First-principles data

At the DFT (PBEsol) level, TaMo2W3Al2 in C2 (-1% biaxial strain in the (001) plane) shows a volume per atom of 15.2 Å³ per atom. According to DFT (LDA), RbKNaAuF6 in F-43m, No. 216 has a volume per atom of 15.0 Å³ per atom. According to DFT (r2SCAN), Ag7Cu in R-3m, No. 166 (ε_biax = -1% in the (0001) plane) has a volume per atom of 16.5 Å³ per atom. According to DFT (PBEsol), ordered InP0.6As0.4 in C2, No. 5 has a volume per atom of 26.5 Å³ per atom. At the DFT (r2SCAN) level, K2TlBr3 in Immm, No. 71 shows a volume per atom of 36.5 Å³ per atom. According to DFT (r2SCAN), La2Cr3Si in P63/mmc has a volume per atom of 19.5 Å³ per atom. In experiments on C16H28CuN2O2 (C2/c), the volume is 9.14 Å³/atom (173 K, diffraction). At the r2SCAN+D3(BJ) level, C16H28CuN2O2 in C2/c, No. 15 shows a volume per atom of 8.6 Å³ per atom. According to DFT (PBEsol), Fe2Ni3Cu in P4/mmm (-1.5% biaxial strain in the (110) plane) has a volume per atom of 10.7 Å³ per atom.